MgHgCl4 [P-4m2] was studied in PBEsol+D3(BJ), where its calculated band-gap energy equals 2.37 eV.
Within HSE06, bromellite (BeO) (sheared by +3.38% between the [0001] and [11-20] axes) is found to have a calculated band-gap energy of 9.43 eV. Experiment gives unstrained BeO (wurtzite, P63mc) a band gap of 10.6 eV.
BaMn2Sb2 [I4/mmm, no. 139] (-2.4% uniaxial strain parallel to [110]) was studied in PBE (remark: not the ground state), where its calculated band-gap energy equals 0.00 eV. Experiment gives unstrained BaMn2Sb2 (tetragonal ThCr2Si2-type, I4/mmm) a band gap of 0.41 eV (four-probe electrical resistivity).
Within HSEsol, Mg2TiGeO6 [R3, no. 146] (fixed Mg2SnGeO6 cell) is found to have a calculated band-gap energy of 4.58 eV.
alpha-LiFeO2-type LiInO2 (+2.4% (001) biaxial strain, out-of-plane dimension fixed) was studied in PBE, where its calculated band-gap energy equals 1.93 eV. In the lab, unstrained LiInO2 (tetragonal, I41/amd) shows a band gap of 4.0 eV (powder, UV-vis diffuse reflectance).
As2Te3 [C2/m] was studied in r²SCAN+rVV10, where its calculated band-gap energy equals 0.53 eV. Measurements on As2Te3 (C2/m) find a band gap of 1.0 eV (monoclinic, 0 K).
Within LDA, hexagonal BN (-0.75% equibiaxial strain in (0001)) is found to have a calculated band-gap energy of 3.38 eV. Measurements on unstrained BN (h-BN, P63/mmc) find a band gap of 6.1 eV.
Al8P7As [Cm, no. 8] (+2% equibiaxial strain in (010)) was studied in HSE06@PBE, where its calculated band-gap energy equals 1.05 eV.
Al2PAs [R3m, no. 160] was studied in PBE0@PBE, where its calculated band-gap energy equals 2.69 eV.
BiSbSeTe2 [R3m] (+3.6% biaxial strain in the (0001) plane) was studied in PBE0@PBE (remark: doubtful: the step to a band edge, which was taken from another method's bands, may not hold here), where its calculated band-gap energy equals 0.28 eV.
SnGe7SSe7 [Pm, no. 6] (+1.5% strain along [001], no Poisson relaxation) was studied in optB88-vdW, where its calculated band-gap energy equals 0.74 eV.
NbAs2 [C2/m] (started as C2/m) was studied in AM05, where its calculated band-gap energy equals 0.00 eV. In experiments on it, the band gap is 0 eV (a metal, no gap).
Within PBEsol, B20 MnSi (-2.4% (001) biaxial strain, out-of-plane dimension fixed) is found to have a calculated band-gap energy of 0.00 eV. Experiment gives unstrained MnSi (P213) a band gap of 0 eV (a metal, no gap).
BaSrTi2O6 [Pm] was studied in revPBE, where its calculated band-gap energy equals 2.13 eV. Measurements on Ba0.5Sr0.5TiO3 (alloy, Pm-3m) find an optical gap of 3.2 eV (film, spin-coated at 8000 rpm on Si, annealed at 850 C, Tauc plot from reflectance).
Within HSE06+D3(BJ), a sheet of CdGeCl6 (on the lattice of CdSiCl6) is found to have a calculated band-gap energy of 3.92 eV.
delafossite CuScO2 [R-3m, no. 166] was studied in PBE, where its calculated band-gap energy equals 2.27 eV. As measured, CuScO2 (R-3m) has an optical gap of 3.88 eV (3-layer polytype, powder, UV-vis absorption spectra).
Within PBE0, beta-P4S5 (+0.75% uniaxial strain parallel to [001]) is found to have a calculated band-gap energy of 4.07 eV.
SnSiO4 [P2, no. 3] (+2% equibiaxial strain in (001)) was studied in HSE06@PBE, where its calculated band-gap energy equals 4.43 eV.
Within PBEsol, PbO [P63/mmc, no. 194] is found to have a calculated band-gap energy of 0.00 eV. Experiment gives PbO (phase not stated) a band gap of 1.9 eV (298 K).
AgInAsCl [I212121, no. 24] was studied in HSE06@PBE, where its calculated band-gap energy equals 0.95 eV.
Nb2WCrN4 [Pmm2, no. 25] was studied in optB88-vdW, where its calculated band-gap energy equals 0.00 eV.
SrCa3F8 [Pm-3m, no. 221] (+1% uniaxial strain parallel to [111]) was studied in PBEsol+D3(BJ), where its calculated band-gap energy equals 6.98 eV.
Pt4S3Se5 [P3m1, no. 156] (P3m1 atomic arrangement with 38% mixed pairs) was studied in optB88-vdW, where its calculated band-gap energy equals 0.00 eV.
Within HSE06@PBE, Al2B2N3P [Amm2, no. 38] (remark: doubtful: the step to a band edge, which was taken from another method's bands, may not hold here) is found to have a calculated band-gap energy of 1.13 eV.
Within GW (G₀W₀@PBEsol), cubic SrTiO3 [Pm-3m, no. 221] (fixed BaTiO3 cell) is found to have a calculated band-gap energy of 3.16 eV. When unstrained SrTiO3 (perovskite, Pm-3m) is measured, the band gap is 3.26 eV.
Within revPBE, SnSi3C4 [Amm2] (+1.5% uniaxial strain along [001]) is found to have a calculated band-gap energy of 0.78 eV.
Within r²SCAN+D3(BJ), GaAlAs2 [Pmn21, no. 31] is found to have a calculated band-gap energy of 1.38 eV.
Within GW (G₀W₀@PBE), α-CsPbI3 [Pm-3m, no. 221] is found to have a calculated band-gap energy of 2.07 eV.
Cd2TeSe [Cm] (-3% uniaxial strain along [010]) was studied in HSE06@PBE, where its calculated band-gap energy equals 1.03 eV.
Ba2BiTaO6 [C2/m, no. 12] was studied in TPSS, where its calculated band-gap energy equals 2.49 eV. In experiments on Ba2BiTaO6 (R-3), the band gap is 3.2 eV (film, 40 nm, optical absorption).
ScInN2 [P3m1, no. 156] (+3.6% equibiaxial strain in (0001)) was studied in HSE06, where its calculated band-gap energy equals 1.90 eV.
Pb2SiSe4 [P21/c, no. 14] (+0.75% equibiaxial strain in (001)) was studied in r2SCAN, where its calculated band-gap energy equals 1.90 eV.